Formula & Symmetry & System & expt. & Method & Remark & Result \\
\hline
tetragonal cadmium orthosilicate & I4/mmm, #139 & keeping the Ca2SiO4 lattice & - & r2SCAN & - & shear modulus (VRH average) 77.45 GPa; modulus of elasticity (Hill average) 204.7 GPa; C11 259.3 GPa; C12 134.3 GPa; C13 163.1 GPa \\
NiFe2TiO6 & R3 & - & - & PET-OMat-S (machine-learned potential) & - & shear modulus (VRH average) 81.95 GPa; modulus of elasticity (Hill average) 213.8 GPa; C11 309.7 GPa; C12 142.9 GPa; C13 119.0 GPa; C33 268.0 GPa \\
tetragonal ZnCdCa2Se4 & I-42m, #121 & - & - & PET-OMat-S (machine-learned potential) & - & shear modulus (VRH average) 8.12 GPa; modulus of elasticity (Hill average) 22.79 GPa; C11 45.87 GPa; C12 35.34 GPa; C13 34.77 GPa; C33 52.51 GPa \\
orthorhombic CoTi & Pnma, #62 & - & CoTi (Pm-3m): shear modulus = 54 GPa, Young's modulus = 143 GPa, Debye temperature = 400 K (from elastic constants, quoted from Siethoff) & MACE-MPA-0 (machine-learned potential) & - & shear modulus (VRH average) 47.74 GPa; modulus of elasticity (Hill average) 128.1 GPa; polycrystalline Poisson's ratio ν (Hill average) 0.342; aggregate compressional wave velocity VP 5.468 km s⁻¹; S-wave velocity of the polycrystalline material 2.680 km s⁻¹; θD from the mean sound velocity 377.8 K \\
trigonal Al3GaP3As & P3m1, #156 & - & - & GFN1-xTB (tight binding) & - & shear modulus (VRH average) 35.29 GPa; modulus of elasticity (Hill average) 90.41 GPa; C11 121.8 GPa; C12 50.14 GPa; C13 33.97 GPa; C33 139.9 GPa \\
hexagonal Pt6MoCr & P-6m2, #187 & - & - & MACE-MPA-0 (machine-learned potential) & - & shear modulus (VRH average) 91.55 GPa; modulus of elasticity (Hill average) 243.6 GPa; C11 407.6 GPa; C12 184.3 GPa; C13 152.7 GPa; C33 369.1 GPa \\
CrNi2Ga & P4/mmm & - & - & MACE-MPA-0 (machine-learned potential) & - & shear modulus (VRH average) 56.84 GPa; modulus of elasticity (Hill average) 151.1 GPa; C11 169.8 GPa; C12 124.8 GPa; C13 133.9 GPa; C33 222.5 GPa \\
Pt4Au3 & R3 & - & - & PET-OMAD-S (machine-learned potential) & - & shear modulus (VRH average) 33.34 GPa; modulus of elasticity (Hill average) 95.22 GPa; C11 271.6 GPa; C12 203.1 GPa; C13 190.1 GPa; C33 277.9 GPa \\
triclinic C6H28N6S6Ge2 & P-1, #2 & - & - & MACE-MPA-0 (machine-learned potential) & - & shear modulus (VRH average) 4.40 GPa; modulus of elasticity (Hill average) 12.00 GPa; polycrystalline Poisson's ratio ν (Hill average) 0.365; aggregate compressional wave velocity VP 3.633 km s⁻¹; S-wave velocity of the polycrystalline material 1.676 km s⁻¹; θD from the mean sound velocity 248.8 K \\
tetragonal SnB2Te4 & I422, #97 & - & - & PET-OMat-S (machine-learned potential) & - & shear modulus (VRH average) 12.05 GPa; modulus of elasticity (Hill average) 32.55 GPa; C11 51.21 GPa; C12 33.50 GPa; C13 14.14 GPa; C33 105.4 GPa \\
trigonal Ge4Si7C & P3m1, #156 & - & - & PBEsol & - & shear modulus (VRH average) 54.67 GPa; modulus of elasticity (Hill average) 136.4 GPa; C11 157.1 GPa; C12 58.59 GPa; C13 43.65 GPa; C33 205.8 GPa \\
monoclinic Hg2Cd4SeTe5 & Cm, #8 & - & - & Stillinger-Weber (force field) & - & shear modulus (VRH average) 19.10 GPa; modulus of elasticity (Hill average) 50.07 GPa; polycrystalline Poisson's ratio ν (Hill average) 0.311; aggregate compressional wave velocity VP 3.244 km s⁻¹; S-wave velocity of the polycrystalline material 1.699 km s⁻¹; θD from the mean sound velocity 176.8 K \\
Ca3In2Ge4 & C2/m & - & - & PET-OMAD-S (machine-learned potential) & - & shear modulus (VRH average) 25.36 GPa; modulus of elasticity (Hill average) 64.79 GPa; polycrystalline Poisson's ratio ν (Hill average) 0.277; aggregate compressional wave velocity VP 4.065 km s⁻¹; S-wave velocity of the polycrystalline material 2.257 km s⁻¹; θD from the mean sound velocity 260.4 K \\
trigonal Al3CuAg2 & P3m1, #156 & - & - & PET-MAD-S 1.6 (machine-learned potential) & - & shear modulus (VRH average) 30.05 GPa; modulus of elasticity (Hill average) 81.78 GPa; C11 138.5 GPa; C12 76.18 GPa; C13 71.77 GPa; C33 168.2 GPa \\
monoclinic niobium diarsenide & C2/m, #12 & C2/m symmetry prior to optimization & - & PET-OMat-S (machine-learned potential) & - & shear modulus (VRH average) 69.99 GPa; modulus of elasticity (Hill average) 173.3 GPa; polycrystalline Poisson's ratio ν (Hill average) 0.238; aggregate compressional wave velocity VP 5.306 km s⁻¹; S-wave velocity of the polycrystalline material 3.112 km s⁻¹; θD from the mean sound velocity 387.7 K \\
tetragonal CuPd6Fe & P4/mmm, #123 & - & - & PBEsol & - & shear modulus (VRH average) 69.32 GPa; modulus of elasticity (Hill average) 186.2 GPa; C11 252.9 GPa; C12 166.6 GPa; C13 171.5 GPa; C33 251.0 GPa \\
tetragonal AgCrNb2 & P4/mmm, #123 & - & - & MACE-MPA-0 (machine-learned potential) & doubtful: the cell is unstable against strain in DFT & shear modulus (VRH average) 27.44 GPa; modulus of elasticity (Hill average) 76.76 GPa; C11 199.6 GPa; C12 78.04 GPa; C13 102.5 GPa; C33 169.0 GPa \\
wurtzite carborundum & - & - & SiC (phase not stated): shear modulus = 186 GPa; SiC (α, P63mc): Young's modulus = 390 GPa (ceramic, sintered) & GFN1-xTB (tight binding) & - & shear modulus (VRH average) 132.9 GPa; modulus of elasticity (Hill average) 327.2 GPa; C11 396.5 GPa; C12 121.8 GPa; C13 80.01 GPa; C33 469.4 GPa \\
trigonal ReLi2Cl6 & P-31m, #162 & - & - & rVV10 & not the ground state & shear modulus (VRH average) 9.81 GPa; modulus of elasticity (Hill average) 25.17 GPa; C11 50.41 GPa; C12 14.34 GPa; C13 6.55 GPa; C33 27.77 GPa \\
hexagonal InMoTiC & P63mc, #186 & - & - & SevenNet-0 (machine-learned potential) & - & shear modulus (VRH average) 59.68 GPa; modulus of elasticity (Hill average) 158.9 GPa; C11 239.8 GPa; C12 114.2 GPa; C13 115.7 GPa; C33 241.1 GPa \\
trigonal Au7PdCu & P-31m, #162 & - & - & PET-OMAD-S (machine-learned potential) & - & shear modulus (VRH average) 28.18 GPa; modulus of elasticity (Hill average) 80.01 GPa; maximum zone-centre phonon frequency ω_max of the modelled cell 179.7 cm^-1; ΔE relative to the P312 configuration 5.331 meV/atom; polycrystalline Poisson's ratio ν (Hill average) 0.420; aggregate compressional wave velocity VP 3.389 km s⁻¹ \\
tetragonal InRu2Y3 & P4/mmm, #123 & - & - & PET-MAD-S 1.6 (machine-learned potential) & - & shear modulus (VRH average) 45.92 GPa; modulus of elasticity (Hill average) 116.9 GPa; C11 182.8 GPa; C12 35.56 GPa; C13 57.40 GPa; C33 114.2 GPa \\
Nb3Ga4 & Immm & - & - & PET-MAD-S 1.6 (machine-learned potential) & - & shear modulus (VRH average) 67.41 GPa; modulus of elasticity (Hill average) 175.0 GPa; polycrystalline Poisson's ratio ν (Hill average) 0.298; aggregate compressional wave velocity VP 5.396 km s⁻¹; S-wave velocity of the polycrystalline material 2.895 km s⁻¹; θD from the mean sound velocity 378.5 K \\
trigonal In3PAsSb & P3m1, #156 & - & - & PET-OMAD-S+D3(BJ) (machine-learned potential) & - & shear modulus (VRH average) 21.69 GPa; modulus of elasticity (Hill average) 57.59 GPa; C11 88.84 GPa; C12 39.76 GPa; C13 35.82 GPa; C33 100.4 GPa \\
orthorhombic Al5PtCoTa & Pmm2, #25 & - & - & MACE-MPA-0 (machine-learned potential) & - & shear modulus (VRH average) 64.90 GPa; modulus of elasticity (Hill average) 171.5 GPa; polycrystalline Poisson's ratio ν (Hill average) 0.321; aggregate compressional wave velocity VP 5.481 km s⁻¹; S-wave velocity of the polycrystalline material 2.814 km s⁻¹; θD from the mean sound velocity 385.4 K \\
orthorhombic ZnZr2N & Cmcm, #63 & - & - & MACE-MPA-0 (machine-learned potential) & - & shear modulus (VRH average) 75.12 GPa; modulus of elasticity (Hill average) 190.7 GPa; polycrystalline Poisson's ratio ν (Hill average) 0.270; aggregate compressional wave velocity VP 5.868 km s⁻¹; S-wave velocity of the polycrystalline material 3.296 km s⁻¹; θD from the mean sound velocity 435.9 K \\
orthorhombic Al6Ir5Pt & Cmmm, #65 & - & - & PET-OMat-S (machine-learned potential) & - & shear modulus (VRH average) 105.1 GPa; modulus of elasticity (Hill average) 271.5 GPa; polycrystalline Poisson's ratio ν (Hill average) 0.292; aggregate compressional wave velocity VP 5.221 km s⁻¹; S-wave velocity of the polycrystalline material 2.831 km s⁻¹; θD from the mean sound velocity 391.0 K \\
tetragonal KHBr2 & I4/mcm, #140 & - & - & MACE-MPA-0 (machine-learned potential) & - & shear modulus (VRH average) 6.94 GPa; modulus of elasticity (Hill average) 17.51 GPa; C11 23.54 GPa; C12 14.95 GPa; C13 5.20 GPa; C33 17.00 GPa \\
orthorhombic ZnHg5Se5Te & Pmm2, #25 & - & - & SevenNet-l3i5 (machine-learned potential) & - & shear modulus (VRH average) 13.39 GPa; modulus of elasticity (Hill average) 36.37 GPa; polycrystalline Poisson's ratio ν (Hill average) 0.359; aggregate compressional wave velocity VP 2.905 km s⁻¹; S-wave velocity of the polycrystalline material 1.364 km s⁻¹; θD from the mean sound velocity 146.2 K \\
orthorhombic Ag3Pt3La2 & Amm2, #38 & - & - & MACE-MPA-0 (machine-learned potential) & - & shear modulus (VRH average) 21.87 GPa; modulus of elasticity (Hill average) 59.70 GPa; polycrystalline Poisson's ratio ν (Hill average) 0.365; aggregate compressional wave velocity VP 2.997 km s⁻¹; S-wave velocity of the polycrystalline material 1.384 km s⁻¹; θD from the mean sound velocity 166.7 K \\
orthorhombic ScGa5N6 & Pmm2, #25 & keeping the Ga5AlN6 lattice & - & GFN1-xTB (tight binding) & - & shear modulus (VRH average) 42.31 GPa; modulus of elasticity (Hill average) 108.9 GPa; polycrystalline Poisson's ratio ν (Hill average) 0.287; aggregate compressional wave velocity VP 5.241 km s⁻¹; S-wave velocity of the polycrystalline material 2.863 km s⁻¹; θD from the mean sound velocity 406.4 K \\
trigonal CdHgMgS3 & P3m1, #156 & - & - & PET-MAD-S 1.6+D3(BJ) (machine-learned potential) & - & shear modulus (VRH average) 14.99 GPa; modulus of elasticity (Hill average) 41.47 GPa; C11 80.15 GPa; C12 53.47 GPa; C13 43.51 GPa; C33 92.76 GPa \\